Simulation summary

8H-ZnS by vdW-DF-C09 → cell volume per atom 19.8 Å³ per atom [observed: volume 19.71 Å³/atom (8-layer polytype, diffraction)]
tetragonal MgCeSn [#139] by LDA+SOC → density of states within about 0.2 eV of the Fermi energy 3.332 states/eV per atom, largest on-site spin moment 0.665 μ_B, maximum on-site orbital magnetic moment (absolute value) 0.815 μ_B [observed: MgCeSn (Pnma): ordered moment 1.45 μB (for Ce, 2 K, neutron powder diffraction)]
ZnTiO3 [Cmc21], -1.5% uniaxial strain along [010] by r²SCAN → total energy per atom referenced to zero strain 1.279 meV per atom, uniaxial stress (tension positive) -2.584 GPa
monoclinic ordered GaAs$_{0.5}$Sb$_{0.5}$ [#8] by r2SCANh → calculated minimum vertical band gap 0.819 eV [observed: GaAs0.5Sb0.5 (alloy, F-43m): band gap 0.81 eV]
monoclinic ScBiS$_2$ [#15] by GGA-PBEsol (remark: without LO-TO splitting) → top zone-centre optical mode 359 cm-1
Ga2AlNSb2 [P3m1] by r²SCAN → crystallographic density D$_x$ 5.089 g cm⁻³, average nearest-neighbor distance 2.318 Å, lattice constant a 4.002 Å, c-axis lattice parameter 9.972 Å, average N-site bond length (4 nearest neighbors) 2.246 Å
tetragonal Ti$_4$NiCu [#123] by OFR2 → calculated electronic band gap 0.00 eV
TiRuFeGe [F-43m], +3% uniaxial strain along [001], other dimensions held by GGA-PBEsol (remark: without LO-TO splitting) → top zone-centre optical mode 262 cm-1